Calculated properties

Compound, Space group, System, Theory, Remark, Result, experimental value
Ca2BiTaO6, P4/mmm, -, DFT-PBE, -, cell volume per atom 15.2 Å³/atom, -
hexagonal diamond Si, P63/mmc, -, GW (G0W0@LDA), -, theoretical E_gap 1.04 eV, "optical gap = 1.2 eV (4H, single crystal)"
Se5V2, "Pbam, no. 55", -, DFT-PBEsol, -, formation energy -0.32 eV/atom, -
Cd7S6Se, "R3m, no. 160", -, Stillinger-Weber (force field), without LO-TO splitting, maximum zone-center phonon frequency (no LO-TO splitting) 380 cm-1, -
RuCo2NiSi8, R3m, -, SevenNet-0 (machine-learned potential), -, formation energy -0.44 eV/atom, -
ordered Mg0.5Hg0.5S, "P-4m2, no. 115", -, PET-OMat-S (machine-learned potential), -, compression modulus 52 GPa, -
β-Ge3N4, P63/m, started as P63, DFT-PBE, without LO-TO splitting, maximum zone-center phonon frequency (no LO-TO splitting) 868 cm-1, "Ge3N4 (Fd-3m): highest zone-centre phonon = 854 cm⁻¹ (polycrystal, Raman)"
GeSc2Se2Te2, I-4m2, -1.2% biaxial strain in the (001) plane, PET-OMat-S (machine-learned potential), -, strain-induced change in total energy 3.428 meV atom⁻¹; average in-plane stress (tensile positive) -1.786 GPa, -
AlInNSb, "R3m, no. 160", sheared by +4.5% between the [0001] and [1-100] axes, WC, doubtful, mean magnitude of the group velocity on the Fermi surface 3.940 10⁵ m/s, -
Li2LaBiS4, C2/m, -, DFT-PBEsol, -, electron band mass 0.42 m0, -
Bi2S3, Pnma, -2% uniaxial strain along [010], PBE+D3(BJ), -, cell volume per atom 24.1 Å³/atom, unstrained Bi2S3 (Pnma): volume = 25.36 Å³/atom (diffraction)
ordered In0.625Al0.375N, "P3m1, no. 156", -, PET-OMat-S (machine-learned potential), -, cell volume per atom 14.0 Å³/atom, -
K2O6PTa, "Fm-3m, no. 225", -, DFT-PBEsol, without LO-TO splitting, maximum zone-center phonon frequency (no LO-TO splitting) 876 cm-1, -
ordered CsAlBr1.5Cl1.5, "Fmm2, no. 42", -, DFT-PBEsol, -, hole eff. mass (directional harmonic avg.) 0.678 m0, -
Ga3AlAsP2Sb, Aem2, -, DFT-PBEsol, -, formation energy -0.32 eV/atom, -
MnFePtNi, Pmm2, -, DFT-PBE, -, largest Mn–ligand distance in the first coordination shell 2.802 Å, -
wurtzite MgTe, "P63mc, no. 186", under biaxial strain of -3% in the (10-10) plane, DFT-PBEsol, -, hole eff. mass (directional harmonic avg.) 0.428 m0, -
LaO7ScSi2, "C2, no. 5", under an applied pressure of 12 GPa, DFT-PBE, -, electron band mass 2.37 m0, -
ordered Ta0.5Nb0.5SeSI2, -, "two-dimensional structure, uniaxial strain of +3% in the sheet plane, transverse to the shortest primitive vector", DFT-PBEsol, -, ionization energy 5.12 eV, -
thortveitite-type Mg2O7P2, -, under biaxial strain of -1.6% in the (001) plane, PBE+D3(BJ), -, theoretical E_gap 5.68 eV, -
BiO2PSe2, "Cmmm, no. 65", -, DFT-PBE, -, N(E) within ~0.2 eV of EF 0.314 states/eV per atom, -
W3MoSSe7, P3m1, +2% biaxial strain in the (0001) plane, DFT (LDA), -, cell volume per atom 19.7 Å³/atom, -
ordered In0.5Ga0.5Se0.5Te0.5, "R3m, no. 160", -, PBE+D4, -, formation energy -0.35 eV/atom, -
VAl, P4/mmm, -, SevenNet-l3i5 (machine-learned potential), without LO-TO splitting, maximum zone-center phonon frequency (no LO-TO splitting) 307 cm-1, -
O6Si2Ti, "C222, no. 21", under biaxial strain of -1.5% in the (100) plane, PET-MAD-S 1.6 (machine-learned potential), -, strain-induced change in total energy 3.369 meV atom⁻¹; average in-plane stress (tensile positive) -2.244 GPa, -
SbSe4V, "P-6m2, no. 187", "(0001) biaxial strain, ε∥ = +2%, ε⊥ = 0", PBE+D3(BJ), -, N(E) within ~0.2 eV of EF 0.445 states/eV per atom; degree of spin polarisation around EF -1.82 %; largest local magnetic moment (spin contribution) 1.064 Bohr magnetons; strain-induced change in total energy 7.054 meV atom⁻¹; average in-plane stress (tensile positive) 2.429 GPa, -
Al4C5HfZr, "R3m, no. 160", uniaxial strain ε = -0.75% along [11-20], MACE-MPA-0 (machine-learned potential), -, strain-induced change in total energy 0.639 meV atom⁻¹; applied uniaxial stress (σ > 0 for tension) -2.284 GPa, -
O6PbRu2Sr, "I-42m, no. 121", under biaxial strain of +1% in the (110) plane, DFT-PBEsol, -, relative change in the (110) interplanar spacing -0.825 %, -
Al3AsPSb, "P3m1, no. 156", -, DFT-PBEsol, -, "elastic constant C13 36.48 GPa; elastic constant C33 134.9 GPa; elastic constant C44 31.41 GPa; Poisson's ratio (Hill) 0.272; theoretical Vickers hardness (Hv, empirical model) 5.495 GPa; longitudinal sound velocity vl (polycrystalline) 5.724 km s⁻¹", -
Li4AgInSn2, R-3m, -1.5% uniaxial strain along [11-20], DFT-PBE, -, ⟨ε⊥⟩ 0.601 %, -
Co7Mo3Nb2W, "R3m, no. 160", -, DFT-r2SCAN, -, net spin moment 0.87 μB per atom, -
ordered Mg2Ge0.5Si0.5O4, "P3m1, no. 156", under biaxial strain of -1.5% in the (0001) plane, MACE-MPA-0 (machine-learned potential), -, cell volume per atom 10.8 Å³/atom, -